We ran GW (G₀W₀@r2SCAN) on wurtzite-derived Zn3MoN4 (start: r²SCAN) and found that its computed energy band gap is 3.3 eV.
When Cs2AgSbCl6 double perovskite is calculated with HSE06 hybrid DFT, the computed energy band gap is 2.2 eV.
When tetragonal Hg5Ga2Te8 (I-4m2, No. 119) is calculated with HSE06 hybrid DFT, the computed energy band gap is 0.8 eV.
We ran HSE06+D3 on tetragonal NaBrF4 (I4/mcm, No. 140) and found that its computed energy band gap is 5.0 eV.
When Sn2As2Te5 (Cm) is calculated with HSE06 hybrid DFT, the computed energy band gap is 0.4 eV.
We ran r2SCAN meta-GGA on orthorhombic NbNi4 (Imma, No. 74) and found that its computed energy band gap is 0.0 eV.
We ran HSE06 hybrid DFT on tetragonal GaSiO3 (I41/a, No. 88) and found that its computed energy band gap is 4.4 eV.
When tetragonal Mg4Pt2GaGe (P4/mmm, No. 123) is calculated with r2SCAN meta-GGA, the computed energy band gap is 0.0 eV.
We ran HSE06 hybrid DFT on rhombohedral Nd2O3 (R-3c, No. 167) (remark: 4f levels left out) and found that its computed energy band gap is 5.3 eV. In experiments on Nd2O3 (P-3m1), the band gap is 4.4 eV.
When La2(CN2)3 (C2/m) is calculated with HSE06 hybrid DFT, the computed energy band gap is 3.8 eV.
We ran G0W0 with spin-orbit coupling on Ba5Ta4O15 (P-3m1) and found that its computed energy band gap is 5.0 eV. In the lab, it shows a band gap of 3.98 eV (powder, UV-vis diffuse reflectance).
We ran DD-r2SCANH with spin-orbit coupling on tetragonal AgAl3As2Te2 (P-4m2, No. 115) and found that its computed energy band gap is 1.7 eV.
We ran r2SCANh on hexagonal Ga2BP3O12 (P63/m, No. 176) and found that its computed energy band gap is 6.9 eV.
We ran an optimally tuned hybrid with spin-orbit coupling on orthorhombic La3BiO7 (Cmcm, No. 63) and found that its computed energy band gap is 3.3 eV.
When monoclinic YTiNbO6 (P21/c, No. 14) is calculated with DD-RSH-CAM with spin-orbit coupling, the computed energy band gap is 6.0 eV.
We ran HSE06 with spin-orbit coupling on orthorhombic K2LiInAs2 (Cmce, No. 64) and found that its computed energy band gap is 1.3 eV.